Simulation summary

* ordered PbHf0.5Ti0.5O3 in I4mm: HSE calculated bandgap 3.47 eV
* Sn2CdGeO4 in Cm, under an applied pressure of 3 GPa: rSCAN calculated bandgap 0.74 eV
* potassium telluride in Fm-3m: r2SCAN+D3(BJ) calculated bandgap 2.85 eV
* TmFe2In in Fm-3m: r2SCAN+rVV10 calculated bandgap 0.00 eV
* MoTe4Br, 2D sheet, -1% in-plane uniaxial strain perpendicular to the shortest lattice vector: HSE06@PBE calculated bandgap 1.51 eV
* ordered Cs0.5Li0.5PbCl3 in P4/mmm, under an applied pressure of 3 GPa: HSE06@PBE calculated bandgap 2.79 eV
* cubic perovskite barium zirconate, same cell size and shape as SrZrO3: HSE06@PBE calculated bandgap 5.13 eV; vs experimental value: unstrained BaZrO3 (cubic perovskite, Pm-3m): band gap 5.3 eV
* barium hafnium oxide BaHf2O5 in C2/m, +2.25% [010] uniaxial strain, lateral dimensions fixed: GGA-PBE calculated bandgap 3.25 eV
* ordered ScGa0.5Al0.5O3 in R3: HSE03 calculated bandgap 5.89 eV
* ordered Ba0.5Sr0.5TiO3 in P4/mmm: GGA-PBE calculated bandgap 1.82 eV; vs experimental value: Ba0.5Sr0.5TiO3 (alloy, Pm-3m): optical gap 3.96 eV (film)
* barium hexafluorostannate in R-3, biaxial ε∥ = -0.75%, (0001) plane: HSE06@PBE calculated bandgap 7.74 eV
* Ga2NP in P-6m2: HSE03 calculated bandgap 0.00 eV
* 2H-aluminum nitride, +3% (0001) biaxial strain, out-of-plane dimension fixed: PBE0@PBE calculated bandgap 5.53 eV; vs experimental value: unstrained AlN (wurtzite, P63mc): band gap 6.2 eV (298 K)
* Al6P5As in P3m1, under an applied pressure of 3 GPa: HSE06@PBE calculated bandgap 1.91 eV
* Mg2GeCoO4 in R3m: GGA-PBE calculated bandgap 0.00 eV
* Sr2SnTiO6 in P4/mmm: rSCAN calculated bandgap 2.21 eV
* cadmium metastannate in C2/m, biaxial ε∥ = +1%, (010) plane: HSE06@PBE calculated bandgap 1.96 eV; vs experimental value: unstrained CdSnO3 (Pnma): optical gap 3.0 eV (at an unstated temperature)
* intermetallic YMnBi2 in I4/mmm, biaxial ε∥ = +3%, (100) plane: GGA-PBE calculated bandgap 0.00 eV
* L12 NbRu3 in Pm-3m, -2.4% biaxial strain in the (001) plane: PBE+D3(BJ) calculated bandgap 0.00 eV; vs experimental value: unstrained NbRu3 (phase not stated): band gap 0 eV (a metal, no gap)
* Ba2YNbO6 in Fm-3m: GW (G0W0 from PBEsol) calculated bandgap 4.47 eV; vs experimental value: band gap 3.8 eV (powder, diffuse reflectance)
* indium gold sulfide InAuS3 in Cc, biaxial ε∥ = -1.5%, (001) plane: HSE06@PBE calculated bandgap 2.01 eV
* antifluorite lithium oxide, under an applied pressure of 4.5 GPa: GW (G0W0 from PBEsol) calculated bandgap 7.49 eV; vs experimental value: Li2O (Fm-3m) at ambient pressure: band gap 8.0 eV
* tin zinc telluride Sn4ZnTe5 in I4/mmm: BLYP calculated bandgap 0.00 eV
* yttrium indium nitride YInN2 in R-3m, under an applied pressure of 3 GPa: GGA-PBE calculated bandgap 1.53 eV
* titanium orthosilicate in Cmmm, +1.6% (010) biaxial strain, out-of-plane dimension fixed: GW (G0W0 from PBE) calculated bandgap 2.74 eV
* platinum diarsenide in Pnnm: r²SCAN calculated bandgap 0.00 eV; vs experimental value: PtAs2 (Pa-3): band gap 0.8 eV (thermal gap)
* calcium cadmium tin chloride Ca2CdSnCl8 in P4mm, under an applied pressure of 4.5 GPa: LDA calculated bandgap 1.19 eV
* ordered PtNiGe0.5Si1.5 in Pm, biaxial ε∥ = +1.6%, (001) plane: r²SCAN calculated bandgap 0.00 eV
* Zn5Ge3O8 in Cm, under an applied pressure of 1 GPa: HSE06@PBE calculated bandgap 1.28 eV
* SnGeSi14 in P-42m, +1.5% uniaxial strain along [001]: r²SCAN calculated bandgap 0.47 eV
* rock-salt tantalum carbide in Fm-3m, +2% [111] uniaxial strain, lateral dimensions fixed: GGA-PBE calculated bandgap 0.00 eV
* ZnSnSb2 in I-42d, +0.8% uniaxial strain along [001]: GGA-PBEsol calculated bandgap 0.00 eV; vs experimental value: unstrained ZnSnSb2 (I-42d): band gap 0.4 eV